Calculated properties

## L12 ScPt3 in Pm-3m
the RPA on formation and cohesion (on r²SCAN's orbitals) results
formation energy E_f at the RPA level: -1.09 eV atom⁻¹
RPA cohesive energy: 6.26 eV atom⁻¹
experiment: formation enthalpy = -380 kJ/mol

## MgTeO3 in P6322
r²SCAN+rVV10 results
density ρ: 4.53 g/cm3
energy above the lowest-energy combination of other phases: 25 meV per atom
cohesive energy Ec: 4.51 eV atom⁻¹

## BN in F-43m
r²SCAN+rVV10 results
total magnetic moment per atom: 0.00 μB per atom

## CsCl-type barium selenide
r²SCAN+rVV10 results
atomic volume: 30.9 Å3/atom
experiment: BaSe (Fm-3m): volume = 35.94 Å³/atom (diffraction)

## Li7Be4Mo9Si14N36 in Amm2
r²SCAN+rVV10 results
formation enthalpy: -1.18 eV atom⁻¹

## Y2AlCr2F15 in R-3c, (10-110) face
r2SCAN results
E_ads of H2O (this calculation's functional): -2.23 eV

## Y4Hf5N10 in Cm
r2SCAN results
atomic volume: 13.5 Å3/atom

## Li3Cu(C6H4O3N)4·4H2O in P1
DD-r²SCANH with spin-orbit coupling results
calculated energy band gap: 3.82 eV